1. B2 RhAl, (111) biaxial strain, ε = -2%: GGA-PBEsol (remark: without LO-TO splitting) top zone-centre optical mode 322 cm-1
2. Y2Mn2CoCuGe4 [No. 21]: MACE-MPA-0 (machine-learned potential) (remark: without LO-TO splitting) top zone-centre optical mode 252 cm-1
3. Rb2PdF3Cl [No. 38], [001]–[010] shear strain: +4.5%: ωB97X computed lowest direct bandgap 9.018 eV
4. BaSrAsI [No. 160], (11-20) biaxial strain, ε = -1.6%: HSE computed lowest direct bandgap 2.028 eV, ΔE vs. the undeformed cell 3.344 meV/atom, mean in-plane stress (negative in compression) -0.876 GPa
5. TiNbTa4 [No. 216]: GGA-PBEsol B0 179 GPa
6. Mg2Hg2STe3 [No. 25]: r²SCAN hole eff. mass (directional harmonic avg.) 0.258 mₑ
7. VMoO2 [No. 166]: GGA-PBEsol cell volume per atom 10.4 Å^3/atom
8. Al8AsN7 [No. 216]: GGA-PBEsol G_Hill 89.53 GPa, polycrystalline Young's modulus (Hill) 228.1 GPa, elastic stiffness coefficient c11 238.4 GPa, elastic stiffness coefficient c12 132.9 GPa, elastic stiffness coefficient c44 127.6 GPa, highest Gamma-point phonon wavenumber of the calculated cell 660.0 cm-1
9. YInO3 [Cm]: WC (remark: doubtful) hole eff. mass (directional harmonic avg.) 4.000 mₑ
10. AgLa2Y [No. 99]: GGA-PBEsol cell volume per atom 28.8 Å^3/atom
11. Mn3ZnS2Te2 [Pm], +3.6% shear strain between [001] and [010]: GGA-PBEsol computed VBM–CBM gap 0.39 eV
12. InAl3SbAs3 [P3m1], -3% biaxial strain in the (10-10) plane: optB88-vdW ΔE vs. the undeformed cell 18.62 meV/atom, mean in-plane stress (negative in compression) -3.832 GPa
13. SrCa2Ag [No. 99]: GGA-PBEsol B0 22 GPa
14. CuSnPTe [No. 160]: vdW-DF-cx density of states within about 0.2 eV of the Fermi energy 0.252 states/eV per atom, average Fermi velocity 4.192 10⁵ m/s
15. H5NF2 [Imm2]: PBEsol+D3(BJ) cell volume per atom 8.2 Å^3/atom; vs observed: H5NF2 (Pmna): volume = 7.87 Å³/atom (diffraction)
16. HgZn5S6 [C222]: r²SCAN crystallographic density Dx 4.855 g cm⁻³, average nearest-neighbor distance 2.355 Å, lattice parameter along the a axis 5.476 Å, unit-cell parameter b 16.42 Å, unit-cell parameter c 5.476 Å, average S-site bond length (4 nearest neighbors) 2.373 Å